- YBiCr2O8 (space group #22): r2SCAN+U largest site-resolved magnetic moment 0.83 μ_B, Js 0.14 T, energy change from FM to the most stable non-FM ordering 7 meV per magnetic atom
- BaFeSiO4 (space group #6): r2SCAN+U largest site-resolved magnetic moment 3.25 μ_B, Js 0.00 T, energy change from FM to the most stable non-FM ordering -38 meV per magnetic atom
- A-site-ordered BaYMn2O6 (space group #12): DFT (r2SCAN) largest site-resolved magnetic moment 2.97 μ_B, Js 0.71 T, absolute spin polarisation at the Fermi level 100 %, energy change from FM to the most stable non-FM ordering 11 meV per magnetic atom
- K4MnMo3O12 (space group #1): r2SCAN+U largest site-resolved magnetic moment 4.15 μ_B, Js 0.00 T, energy change from FM to the most stable non-FM ordering -2 meV per magnetic atom
- Pa2VO6 (space group C2/c): r2SCAN+rVV10 largest site-resolved magnetic moment 1.82 μ_B, Js 0.32 T, energy change from FM to the most stable non-FM ordering 4 meV per magnetic atom
- FePdF4 (space group #65): r2SCAN+U largest site-resolved magnetic moment 3.48 μ_B, Js 0.00 T, energy change from FM to the most stable non-FM ordering -42 meV per magnetic atom
- Ba2Fe2O5 (space group #74): DFT (r2SCAN) largest site-resolved magnetic moment 3.82 μ_B, Js 0.00 T, energy change from FM to the most stable non-FM ordering -356 meV per magnetic atom; vs expt.: BaFeO2.5 (monoclinic vacancy-ordered perovskite, P21/c): ordered moment 4.2 μB (for Fe, 300 K, neutron powder diffraction)
- RaMnO2 (space group #64): r2SCAN+U largest site-resolved magnetic moment 3.86 μ_B, Js 0.00 T, energy change from FM to the most stable non-FM ordering -159 meV per magnetic atom
- KLiMn2O4 (space group #71): r2SCAN+U+rVV10 largest site-resolved magnetic moment 3.26 μ_B, Js 0.00 T, energy change from FM to the most stable non-FM ordering -76 meV per magnetic atom
- RbFeSi2O6 (space group #43): DFT (PBE) largest site-resolved magnetic moment 3.59 μ_B, Js 0.00 T, energy change from FM to the most stable non-FM ordering -22 meV per magnetic atom
- VO (space group #63): r2SCAN+U largest site-resolved magnetic moment 2.12 μ_B, Js 0.00 T, energy change from FM to the most stable non-FM ordering -503 meV per magnetic atom
- UNi2Al3 (space group #191): DFT (r2SCAN) largest site-resolved magnetic moment 2.18 μ_B, Js 0.00 T, absolute spin polarisation at the Fermi level 0.0 %, energy change from FM to the most stable non-FM ordering -77 meV per magnetic atom